Simulation summary

hexagonal ZnCa<sub>2</sub>O<sub>3</sub> (P-6m2, #187) | r²SCAN | atomic volume 14.9 Å^3/atom
cubic GaNiPdCu (F-43m, #216) | CHGNet 0.3.0 (machine-learned potential) | atomic volume 13.0 Å^3/atom
trigonal CrWTaC (P-3m1, #164), +2.4% [0001] uniaxial strain | LDA | atomic volume 12.7 Å^3/atom
α-GaPO<sub>4</sub> (P3<sub>1</sub>21, #152) | GGA-PBE | atomic volume 13.6 Å^3/atom [experiment: volume 12.60 Å³/atom (173 K, diffraction)]
delafossite CuAlO2 (R-3m) | PBE+D3 | atomic volume 10.1 Å^3/atom [experiment: volume 10.04 Å³/atom (diffraction)]
orthorhombic AlFeNiO<sub>4</sub> (Imma, #74) | PBE+U | atomic volume 10.4 Å^3/atom
rhombohedral GaInPAs (R3m, #160) | revPBE | atomic volume 25.7 Å^3/atom
monoclinic NbTaAl<sub>2</sub>O<sub>8</sub> (Cm, #8), +3.6% biaxial strain parallel to (001) | r2SCAN+D3(BJ)-ATM | atomic volume 12.3 Å^3/atom
rhombohedral Ca<sub>2</sub>NF (R-3m, #166) | GGA-PBE | atomic volume 15.8 Å^3/atom
orthorhombic Ga<sub>5</sub>N<sub>2</sub>As<sub>3</sub> (Imm2, #44), at 3 GPa | PET-MAD-S 1.6 (machine-learned potential) | atomic volume 17.0 Å^3/atom
tetragonal MoP (I4<sub>1</sub>md, #109) | GGA-PBEsol | atomic volume 14.2 Å^3/atom [experiment: MoP (P-6m2): volume 14.35 Å³/atom (diffraction)]
cubic Ru (Fm-3m, #225) | RPBE | atomic volume 14.0 Å^3/atom [experiment: Ru (P63/mmc): volume 13.57 Å³/atom (diffraction)]
rhombohedral ordered RuGe<sub>0.25</sub>Si<sub>0.75</sub> (R3, #146), +3% biaxial strain parallel to (0001) | GGA-PBEsol | atomic volume 13.8 Å^3/atom
monoclinic ordered Sn<sub>0.5</sub>Si<sub>0.5</sub> (P2<sub>1</sub>, #4) | LDA | atomic volume 22.8 Å^3/atom
C11b WSi<sub>2</sub> | optB88-vdW | atomic volume 13.8 Å^3/atom [experiment: volume 13.48 Å³/atom (diffraction)]
tetragonal TiBaO<sub>3</sub> (P4mm, #99), +2.4% biaxial strain parallel to (100) | GGA-PBEsol | atomic volume 13.1 Å^3/atom [experiment: unstrained TiBaO3 (P4mm): volume 12.86 Å³/atom (diffraction)]
tetragonal AlMn<sub>2</sub>ScC (P4/mmm, #123), ferromagnetic (100) sheets with alternating magnetization | GGA-PBEsol | atomic volume 12.6 Å^3/atom
tetragonal SnCa<sub>6</sub>GeO<sub>2</sub> (P4/mmm, #123), ordered, space group P4/mmm, 67% unlike pairs | PET-OMat-S (machine-learned potential) | atomic volume 22.0 Å^3/atom
tetragonal Al<sub>2</sub>LuLaO<sub>6</sub> (P4/mmm, #123), at 4.5 GPa | GGA-PBE | atomic volume 10.2 Å^3/atom
rhombohedral ordered Al<sub>0.5</sub>Ga<sub>0.5</sub>F<sub>3</sub> (R-3, #148), +2.25% biaxial strain parallel to (0001) | GGA-PBE | atomic volume 12.4 Å^3/atom
orthorhombic ordered GaP<sub>0.75</sub>As<sub>0.25</sub> (Amm2, #38), +2.25% [100] uniaxial strain | r²SCAN | atomic volume 21.1 Å^3/atom
orthorhombic TiZnO<sub>3</sub> (Imma, #74) | CHGNet 0.3.0 (machine-learned potential) | atomic volume 10.5 Å^3/atom
tetragonal TaScO<sub>4</sub> (P-4m2, #115), at 3 GPa | LDA | atomic volume 9.9 Å^3/atom
rhombohedral SnGe<sub>2</sub>Sb<sub>2</sub>Se<sub>6</sub> (R3m, #160) | r2SCAN+rVV10 | atomic volume 25.9 Å^3/atom